First-principles data

GeI2 (space group P3m1) by GW (G0W0 from PBEsol) → computed smallest direct gap 2.712 eV; vs measured: GeI2 (P-3m1): band gap 2.59 eV (optical measurement)
CuIrSnS4 (space group Imma) by DD-RSH-CAM → computed smallest direct gap 1.683 eV
alpha-Bi2SeO5 (space group Aem2), +4.5% biaxial strain in the (001) plane by M06-HF → computed smallest direct gap 10.58 eV
Si6CSn2Ge3 (space group C2), biaxially strained by +1.6% in the (001) plane, cell otherwise fixed by hybrid DFT (HSE06) → computed smallest direct gap 0.458 eV
ZrAuGa (space group F-43m), +0.75% axial strain in the [001] direction by DFT (r2SCAN) → computed smallest direct gap 0.845 eV
t-hafnium oxide by revTPSS → computed smallest direct gap 4.752 eV; vs measured: HfO2 (monoclinic, P21/c): smallest direct gap 5.61 eV (powder, 300 K, diffuse reflectance)
Mg2HfTiN4 (space group P2/m), +0.5% axial strain in the [001] direction by B3PW91 → computed smallest direct gap 2.002 eV
CsHgInCl6 (space group P312) by hybrid DFT (HSE06) → computed smallest direct gap 4.213 eV
α-NaFeO2-type SrHfN2, (0001) in-plane biaxial strain of +1% by HSEsol → computed smallest direct gap 1.754 eV
GaCl2I (space group C2/m) by GW (G0W0 from PBE) → computed smallest direct gap 5.453 eV
BaCdCO3F2 (space group P63/m) by DFT-PBEsol → computed smallest direct gap 3.765 eV
InGa2P3 (space group I-4m2), biaxially strained by +2.4% in the (001) plane, cell otherwise fixed by hybrid DFT (HSE06) → computed smallest direct gap 1.730 eV, energy relative to the unstrained cell 13.36 meV/atom, mean in-plane stress, positive in tension 4.041 GPa
Ca2AlTaO6 (space group Fm-3m) by r²SCAN+rVV10 → computed smallest direct gap 4.146 eV
AuTaO3 (space group R-3c) by DD-RSH-CAM → computed smallest direct gap 3.143 eV
CaGeS2 (space group Pm) by DD-PBE0 → computed smallest direct gap 1.013 eV
Mg2Zn3O5 (space group R-3m) by DFT (r2SCAN) → computed smallest direct gap 2.802 eV; vs measured: Zn0.6Mg0.4O (alloy, wurtzite, P63mc): optical gap 4.35 eV (film, 298 K, direct-gap plot, excitonic edge, barrier layer, optical transmittance)
ZrMo2O8 (space group C2/c), -1% uniaxial strain along [100] by HISS → computed smallest direct gap 5.143 eV
K3TaSeTe3 (space group R3m), +0.8% axial strain in the [1-100] direction by DD-r²SCANH → computed smallest direct gap 2.756 eV
SrIn2O4 (space group Pnma), +0.8% biaxial strain in the (001) plane by r²SCAN+D3(BJ) → computed smallest direct gap 2.571 eV; vs measured: unstrained SrIn2O4 (orthorhombic, Pnma): band gap 3.67 eV (powder, diffuse reflectance)
Ga2SeTe2 (space group Cc), (010) in-plane biaxial strain of -0.5% by TASK → computed smallest direct gap 2.100 eV; vs measured: unstrained Ga2SeTe2 (defect zincblende, vacancies without long-range order, F-43m): band gap 1.27 eV (optical transmission and reflectance)
Ag2SnBr6 (space group R-3), at 4 GPa by HSE06+D3 → computed smallest direct gap 2.468 eV
K4IClBr2 (space group I-4), biaxially strained by +2.25% in the (001) plane, cell otherwise fixed by evGW0@r²SCAN → computed smallest direct gap 7.154 eV
Ca3SiO (space group Imma) by ωB97X → computed smallest direct gap 4.071 eV; vs measured: band gap 0.87 eV (powder, diffuse reflectance)
Sc3GaN4 (space group Cmmm), -1.5% biaxial strain in the (010) plane, other dimensions held by hybrid DFT (HSE06) → computed smallest direct gap 1.537 eV
ScIn2BN4 (space group C2/m) by TASK → computed smallest direct gap 0.980 eV
InAlPAs (space group P3m1), under an applied pressure of 2 GPa by DD-r²SCANH → computed smallest direct gap 2.349 eV
Al6P2AsSb3 (space group P3m1) by hybrid DFT (HSE06) → computed smallest direct gap 1.085 eV, hole mass (harmonic mean over directions) 0.292 m_e
InAl6P7 (space group R3m) by optB88-vdW → computed smallest direct gap 2.043 eV
SnTiO3 (space group P21/m), (010) in-plane biaxial strain of -2.4% by rVV10 → computed smallest direct gap 2.194 eV
Be2Zn2SeTe3 (space group Cm) by r²SCAN+D4 → computed smallest direct gap 2.012 eV
chalcopyrite silver indium telluride by HISS+SOC → computed smallest direct gap 1.008 eV; vs measured: smallest direct gap 1.12 eV (300 K, absorption)
Cu2SiS3 (space group Cmc21), biaxially strained by +2.25% in the (010) plane, cell otherwise fixed by HISS → computed smallest direct gap 3.074 eV; vs measured: unstrained Cu2SiS3 (Cc): band gap 2.56 eV (powder)